crystal  space group  case  theory  volume [Å³/atom]  experiment
rhenium germanide (Re8Ge)  I4/mmm  -  BEEF-vdW  15  -
Ti6IrBi intermetallic  Pm-3  at a pressure of 1.5 GPa  GGA-PBEsol  16  -
calcium magnesium molybdenum oxide (Ca3MgMo4O16)  C2  -  GGA-PBEsol  12  -
NbMoCdC  P-3m1  -  PET-OMAD-S (machine-learned potential)  15  -
C2H6Cl5TaTe  Cmc21  -  r2SCAN+D3(BJ)  18  volume 17.25 Å³/atom (100 K, diffraction)
C22H4F8O2  P-1  at a pressure of 4 GPa  HSE06+D3(BJ)  9  C22H4F8O2 (P-1) at ambient pressure: volume 11.08 Å³/atom (296 K, diffraction)
IrNi4CuAl4  Cm  -  PET-OMat-S (machine-learned potential)  12  -
Hf3Ti5Zn2  Amm2  -  PET-OMat-S (machine-learned potential)  18  -